* rhombohedral YTi$_{2}$S in R3m, No. 160: DFT-PBEsol (remark: without LO-TO splitting) top optical phonon 422 cm-1
* Sr2BaAl in P4mm: DFT-HSE06 energy of formation -0.06 eV/atom
* orthorhombic TaZrSi in Fmmm, No. 69: PET-OMAD-S (machine-learned potential) (remark: without LO-TO splitting) top optical phonon 385 cm-1
* tetragonal PbSe$_{2}$ in I4/mcm, No. 140, -0.75% [100] uniaxial strain: sX-LDA energy relative to the unstrained cell 0.162 meV/atom, uniaxial stress, positive in tension -0.252 GPa
* trigonal Pt$_{2}$TaSSe$_{5}$ in P3m1, No. 156, +1.6% equibiaxial strain in (0001): r2SCAN+D3(BJ) volume 21.6 Å³/atom
* tetragonal ZnMgSe$_{2}$ in P$\bar{4}$m2, No. 115: GW (G0W0 from HSE06) calculated smallest direct gap 3.593 eV
* Hg7Sn in Fm-3m: HSE12 (remark: without LO-TO splitting) top optical phonon 88 cm-1
* CsLiPdF6 in P312: DD-RSH-CAM calculated smallest direct gap 9.239 eV
* orthorhombic Rb$_{5}$ClI$_{4}$ in Immm, No. 71: rev-vdW-DF2 energy of formation -1.83 eV/atom
* rhombohedral B$_{4}$PBiSb$_{2}$ in R3m, No. 160: PET-OMAD-S (machine-learned potential) bulk modulus 103 GPa
* hexagonal WHfS$_{2}$Te$_{2}$ in P$\bar{6}$m2, No. 187: r2SCAN+rVV10 lowest optical phonon at the zone centre (negative if imaginary) 21.66 cm⁻¹
* trigonal Zn$_{2}$Ni$_{2}$NbTi in P$\bar{3}$m1, No. 164, at a pressure of 5 GPa: PET-OMAD-S (machine-learned potential) lowest optical phonon at the zone centre (negative if imaginary) 94.10 cm⁻¹
* tetragonal CuAgBa$_{2}$Te$_{2}$F$_{2}$ in P$\bar{4}$m2, No. 115, at a pressure of 4 GPa: DFT-PBEsol (remark: without LO-TO splitting) top optical phonon 260 cm-1
* CrB2 in P63/mmc: DFT-r2SCAN density 5.266 g/cm³, mean distance to the nearest neighbour 1.853 Å, lattice constant a 2.903 Å, lattice constant c 12.72 Å, mean distance from the Cr site to its 10 nearest neighbours 2.188 Å; vs experiment: CrB2 (P6/mmm): density 5.2 g/cm³
* rhombohedral RhAgSe$_{2}$ in R3m, No. 160: TASK (remark: doubtful) hole mass (harmonic mean over directions) 0.561 m_e
* MgHg3S4 in P3m1: DFT-r2SCAN volume 25.2 Å³/atom
* Si5C in P3m1: MACE-MPA-0 (machine-learned potential) lowest optical phonon at the zone centre (negative if imaginary) 96.88 cm⁻¹
* Ba2In2O5 in P21/c, on the lattice of Ba2Bi2O5: DSH calculated band gap 3.58 eV; vs experiment: Ba2In2O5 (Ima2): optical gap 2.94 eV (at an unstated temperature, by diffuse reflectance spectroscopy, on a polycrystal)
* trigonal Zr$_{3}$C$_{2}$ in P$\bar{3}$m1, No. 164: DFT-r2SCAN density 6.285 g/cm³, mean distance to the nearest neighbour 2.285 Å, lattice constant a 3.349 Å, lattice constant c 8.099 Å, mean distance from the Zr site to its first shell of neighbours 2.326 Å
* corundum-type Ir$_{2}$O$_{3}$: r2SCAN+D3(BJ)-ATM energy of formation -0.49 eV/atom
* ZnTa2N4 in Fd-3m: r2SCAN+D3(BJ)-ATM hole mass (harmonic mean over directions) 0.323 m_e
* trigonal YLa$_{2}$O$_{3}$ in P$\bar{3}$m1, No. 164, -2.4% equibiaxial strain in (0001): DFT-PBEsol lowest optical phonon at the zone centre (negative if imaginary) 103.7 cm⁻¹
* monoclinic TeSe$_{5}$ in C2, No. 5: DFT-PBEsol shear modulus (Hill average) 19.19 GPa, Young's modulus (Hill average) 47.51 GPa, highest zone-centre vibration of the computed cell 205.3 cm⁻¹, energy of mixing from Te and Se in the P3121 structure -3.373 meV/atom, Poisson's ratio (Hill average) 0.238, longitudinal speed of sound in a polycrystal 3.130 km/s
* monoclinic V$_{2}$Mg$_{2}$O$_{7}$ in C2/m, No. 12, -1.5% equibiaxial strain in (100): PET-MAD-S 1.6 (machine-learned potential) volume 11.9 Å³/atom; vs experiment: unstrained V2Mg2O7 (P-1): volume 12.13 Å³/atom (diffraction)